| Compound | Space group | System | Theory | Calculated Eg [eV] | measured |
|---|---|---|---|---|---|
| HfTaN2 | P-6m2 | (11-20) surface, 6.0 Å film | LDA | 0.00 | - |
| tetragonal ordered Sn₀.₅Si₀.₅C | P4̄m2, no. 115 | - | optB88-vdW | 1.28 | - |
| orthorhombic Nb₃WO₈ (niobium tungsten oxide) | C222, no. 21 | - | LDA | 0.00 | - |
| wurtzite GaP | P63mc | (11-20) surface, 3.8 Å film | HSE06@PBE | 2.74 | GaP (wurtzite, P63mc): band gap = 2.13 eV (nanostructure, 4 K) |
| monoclinic In₄GaP₄As | Cm, no. 8 | (010) surface plane, 4.1 Å film | HSE06@PBE | 2.31 | - |
| hexagonal ordered Si₀.₅Ge₀.₅ | P6₃/mmc, no. 194 | - | HSE06@PBE | 0.97 | Si0.5Ge0.5 (alloy, amorphous): optical gap = 1.45 eV (film, hydrogenated a-Si,Ge:H, about 50 at.% Ge, glow discharge, Tauc plot) |
| orthorhombic RbAuO₂ (rubidium gold oxide) | Cmcm, no. 63 | - | HSE06@PBE | 3.37 | - |
| trigonal MgIn₂HfO₆ (magnesium indium hafnium oxide) | P3̄m1, no. 164 | (112̄0) surface plane, 7.0 Å film | HSE06@PBE | 3.37 | - |
| monoclinic WMo₃Se₄S₂Te₂ | Pm, no. 6 | - | GW (G0W0 from PBE) | 1.03 | - |
| HfO₂ (hafnium oxide) | - | slab cut parallel to the (100) plane, about 9 Å thick | PBE | 3.24 | - |
| trigonal Ca₂Zn₂S₃Se | P3m1, no. 156 | (112̄0) surface plane, 4.2 Å film | HSE06@PBE | 3.74 | - |
| monoclinic ordered Cd₀.₂₅Zn₀.₇₅O | Cm, no. 8 | (010) surface plane, 5.0 Å film | PBEsol | 1.30 | Cd0.25Zn0.75O (alloy, P63mc): band gap = 2.46 eV (film, near-band-edge luminescence) |
| rhombohedral GaSbTe₃ | R3m, no. 160 | free-standing 2D crystal, 1 layer | PBE+D3(BJ) | 0.00 | - |
| CsGaS₂-mC16 | - | - | HSE06 | 4.12 | - |
| rhombohedral intermetallic PdZnAl₄ | R3̄m, no. 166 | - | optB86b-vdW | 0.00 | - |
| monoclinic Ga₃AlSbPAs₂ | Pm, no. 6 | - | WC | 0.37 | - |
| monoclinic Sn₃S₂Se₄ | Cm, no. 8 | free-standing 2D crystal, 2 layers | r²SCAN | 1.00 | - |
| tetradymite-type Sb₂SeTe₂ | - | free-standing 2D crystal, 2 layers | rSCAN | 0.53 | bulk Sb2SeTe2 (R-3m): band gap = 0.34 eV (296 K, optical transmission) |
| PbFCl-type ZrOS | - | (100) surface plane, 3.6 Å film | HSE06@PBE | 3.30 | - |
| monoclinic TaSbO₅ | Pm, no. 6 | - | PBE0 | 3.65 | - |
| anatase TiO₂ | - | - | HSE06 | 3.51 | band gap = 3.2 eV (anatase, bulk value) |
| BaSrF2I2 | Imma | - | PBE | 4.28 | - |
| monoclinic InGaS₃ (indium gallium sulfide) | Cc, no. 9 | (010) surface plane, 10.0 Å film | HSE06@PBE | 1.46 | bulk InGaS3 (P61): band gap = 2.73 eV (imaging spectroscopic ellipsometry) |
| Cu2InAl3 | Fmm2 | (110) surface, 8.8 Å film | PW91 | 0.00 | - |